Calculated properties

When tetragonal NaAlH4 (sodium alanate) (I41/a, tetragonal) ((001) plane strained biaxially by -3%) is calculated with GGA-PBE, the static dielectric constant κ is 9.7.
When trigonal GaCu2ScO4 (P-3m1, trigonal) (+0.8% axial strain in the [0001] direction) is calculated with GGA-PBEsol, the static dielectric constant κ is 12.1.
We ran GGA-PBEsol on monoclinic CsH2PO4 (cesium dihydrogen phosphate) (P21, monoclinic) ((001) plane strained biaxially by -0.8%) and found that its static dielectric constant κ is 7.1. In experiments on unstrained CsH2PO4 (P21/m), the static permittivity is 6.15 (285 K, at 9.5 GHz).
We ran r²SCAN on orthorhombic Li2SiO3 (lithium metasilicate) (Cmc21, orthorhombic) and found that its static dielectric constant κ is 6.0. Experimentally, Li2SiO3 (Cmc21) has a static permittivity of 6.7 (1 kHz to 10 MHz).
When hexagonal NaO (sodium peroxide) (P-62m, hexagonal) is calculated with GGA-PBE, the static dielectric constant κ is 6.1.
When rhombohedral Al5ScN6 (R32, rhombohedral) is calculated with GGA-PBE, the static dielectric constant κ is 39.5.
When cubic TiSiO4 (titanium orthosilicate) (F-43m, cubic) (pressurized to 6 GPa) is calculated with GGA-PBEsol, the static dielectric constant κ is 4.8. Experiment gives Ti0.5Si0.5O2 (alloy) a static permittivity of 23 (sol-gel film calcined at 600 C, 0.5 kHz to 13 MHz, approximate).
We ran GGA-PBEsol on trigonal LuF3 (lutetium fluoride) (P-3m1, trigonal) and found that its static dielectric constant κ is 10.7. When LuF3 (Pnma) is measured, the static permittivity is 9.629 (along b, 295 K, polarized infrared reflectance).
When zinc-blende BeSe (F-43m) is calculated with GGA-PBEsol, the static dielectric constant κ is 7.8.
When matlockite (PbFCl) (P4/nmm) (-4.5% uniaxial strain along [001]) is calculated with GGA-PBEsol, the static dielectric constant κ is 39.1.
When wurtzite lithium bromide is calculated with GGA-PBE, the static dielectric constant κ is 5.0. In the lab, LiBr (Fm-3m) shows a static permittivity of 13.25 (tabulated).
We ran GGA-PBEsol on B1 cesium chloride (+2% axial strain in the [110] direction) and found that its static dielectric constant κ is 6.2. Measurements on unstrained CsCl (phase not stated) find a static permittivity of 7.2 (single crystal, low frequency).